First-principles data

With GFN1-xTB (tight binding), we obtain for a free-standing 2D crystal of Pt3TeSSe4 (+0.8% uniaxial strain along a shortest lattice vector) a computed lowest direct bandgap of 0.935 eV. Calculations on ordered W0.5Mo0.5SSe (space group No. 156) with DFT-LDA yield a formation enthalpy of -0.87 eV per atom. Calculations on AlGa6P2As5 (space group No. 160) (+2% uniaxial strain along [0001]) with DFT-LDA yield an electron effective mass of 0.05 m_0. With GGA-PBE, we obtain for Ni5Lu (space group No. 191) (+2% uniaxial strain along [1-100]) a magnetic moment of 0.26 Bohr magnetons per atom. Calculations on Zr8Si7Ge (space group C2/m) with PET-MAD-S 1.6 (machine-learned potential) (remark: without LO-TO splitting) yield an ω_max(Γ) of 371 cm-1. Calculations on Ru2YP2 (space group No. 139) with GGA-PBEsol yield a V/N of 15.2 Å³ per atom. With PBE+U, we obtain for β-Cu2As2O7 a magnetic moment of 0.18 Bohr magnetons per atom. With GGA-PBEsol, we obtain for a free-standing 2D crystal of PtSe2 a computed lowest direct bandgap of 1.544 eV. Calculations on a free-standing 2D crystal of BiSnSbTe4 with HSE06@PBE yield a computed lowest direct bandgap of 1.037 eV. With PET-OMAD-S (machine-learned potential), we obtain for fluorite-type CoSi2 (space group Fm-3m) (remark: without LO-TO splitting) an ω_max(Γ) of 340 cm-1. With PBE+U, we obtain for Co2OS (space group No. 115) (no spin) (remark: doubtful: it includes the strain energy of another functional's geometry) a ΔE vs. the FM-initialized calculation of 242.6 meV per Co atom. Calculations on Ta5Zr2TiSi4 (space group No. 35) (-3% uniaxial strain along [010]) with GGA-PBEsol yield a V/N of 16.1 Å³ per atom. Calculations on anti-Ruddlesden-Popper Ca4Sb2O (-3% biaxial strain in the (001) plane) with PBE+D4 (remark: without LO-TO splitting) yield an ω_max(Γ) of 420 cm-1. Calculations on GeSi8C3 (space group No. 8) (+1% uniaxial strain along [001]) with rev-vdW-DF2 yield a computed E_gap of 0.00 eV. Calculations on Sc2Ge2Te5 (space group No. 164) with DFT-LDA yield a V/N of 27.1 Å³ per atom. Calculations on Ag5PS4Cl2 (space group Amm2) (-0.8% biaxial strain in the (010) plane) with GGA-PBEsol yield a computed E_gap of 1.22 eV. As measured, unstrained Ag5PS4Cl2 (Amm2) has an optical gap of 2.71 eV (at room temperature, by diffuse reflectance).